formula & space group & system & observed & functional & remark & result \\
\hline
Rb$_{2}$LiBiCl$_{6}$ & #123 & fixed Cs$_{2}$LiBiCl$_{6}$ cell & - & HSE06@PBE & - & theoretical smallest valence-to-conduction band gap at the same k-point 2.084 eV \\
VMnSi$_{3}$ & #63 & - & - & PBE & - & maximum local spin moment 2.380 μ_B \\
Zr$_{2}$SSe$_{2}$Te & - & sheet, in-plane strain: +1%, biaxial & - & LDA & doubtful & near-Fermi-level density of states (DOS, window half-width ≈ 0.2 eV) 0.113 states/eV per atom \\
h-boron nitride & - & - & Young's modulus = 35 GPa (hexagonal, ceramic, hot-pressed, perpendicular direction), C11 = 811 GPa (hexagonal layered, inelastic x-ray scattering), C12 = 150 GPa (hexagonal, pyrolytic); BN (cubic (c-BN), F-43m): shear modulus = 405 GPa & rev-vdW-DF2 & - & Hill shear modulus 92.94 GPa; Hill Young's modulus E$_{H}$ 227.8 GPa; C$_{11}$ 882.3 GPa; C$_{12}$ 200.4 GPa; C$_{13}$ -2.79 GPa \\